Calculated properties

According to HSE, Fe₂Zn₃ [#164] has a magnetic moment of 1.1 μB/atom.
According to r2SCAN+rVV10, InFeF₆ [#2] (under uniaxial strain of -1.5% in the [112̄0] direction) has a magnetic moment of 0.0 μB/atom.
At the HSE level, TiBiS2 [P-6m2] shows a magnetic moment of 0.2 μB/atom.
According to PBEsol+SOC, MnFe₂Pd₃ [#123] (remark: not the ground state) has a magnetic moment of 1.8 μB/atom.
According to GGA-PBEsol, CaFeO3 [Pm-3m] (on the lattice of BaFeO3) has a magnetic moment of 0.7 μB/atom.
According to r²SCAN, TaFePtPd [I-4m2] (+1% biaxial strain in the (001) plane) has a magnetic moment of 0.5 μB/atom.
According to HISS, CoSiSO₂ [#26] (at p = 4 GPa) has a magnetic moment of 0.2 μB/atom.
According to r²SCAN, Sr₂MnZnO₂Te₂ [#8] has a magnetic moment of 0.0 μB/atom.
According to PBEsol+SOC, VInO2 [R-3m] has a magnetic moment of 0.4 μB/atom.
According to GGA-PBEsol, Mn₄Ru₂Al₃Ga₃ [#139] has a magnetic moment of 0.7 μB/atom.
At the vdW-DF-C09 level, TiWS₂Te₂ [#187] shows a magnetic moment of 0.0 μB/atom.
According to HSE, YCrF₆ [#148] (under biaxial strain of -3% in the (0001) plane) has a magnetic moment of 0.4 μB/atom.
According to r2SCAN+SOC, MgFe₂O₃ [#12] (remark: not the ground state) has a magnetic moment of 0.0 μB/atom.
At the GGA-PBEsol level, Ca3MnC4 [C2/m] shows a magnetic moment of 0.2 μB/atom.
At the r2SCAN+rVV10 level, Sr₂Fe₂OS₂F₂ [#139] shows a magnetic moment of 0.9 μB/atom.
According to HSE12, EuC₂ [#139] has a magnetic moment of 2.3 μB/atom. Measurements on EuC2 (C2/c) find a saturation moment per atom of 2.233 μB (ceramic, 2.5 K, vibrating sample magnetometry up to 14 T).